formula	symmetry	case	functional	remark	result	experimental value
Ba2ZrTiO6	Fm-3m	-	GGA-PBEsol	-	Poisson's ratio (Hill) 0.245; longitudinal wave velocity of the polycrystalline aggregate 7.082 km s⁻¹; transverse elastic wave velocity in the polycrystal 4.118 km s⁻¹; θ$_{D}$ from elastic constants 569.6 K	-
Sr4GeBr4	P-43m	-	DFT-LDA	-	formation energy -1.62 eV per atom	-
Li$_{6}$FePb$_{2}$	No. 189	-	MACE-MPA-0 (machine-learned potential)	-	atomic volume 19.5 Å^3/atom	-
Fe2CoPd	P4/mmm	+3% shear strain between [100] and [001]	WC	-	theoretical electronic band gap 0.00 eV	-
BaFe$_{4}$Sn$_{2}$	No. 140	-	GGA-PBE	-	formation energy -0.01 eV per atom	-
RuCo	C2/m	-	SCAN	-	density of states within about 0.2 eV of the Fermi energy 1.039 states/eV per atom; Fermi velocity averaged over the Fermi surface 3.141 10⁵ m/s; spin polarization P close to the Fermi level -8.79 %; largest on-site spin moment 1.656 μ_B	-
CuI	No. 129	-	DFT-LDA	without LO-TO splitting	maximum zone-center phonon frequency (no LO-TO splitting) 182 1/cm	CuI (F-43m): highest zone-centre phonon = 126 cm⁻¹ (300 K, inelastic neutron scattering)
CoRhNiAl$_{3}$	No. 156	-	SevenNet-0 (machine-learned potential)	-	C$_{44}$ 34.65 GPa; Poisson's ratio (Hill) 0.388; longitudinal wave velocity of the polycrystalline aggregate 5.766 km s⁻¹; transverse elastic wave velocity in the polycrystal 2.470 km s⁻¹; θ$_{D}$ from elastic constants 358.2 K	-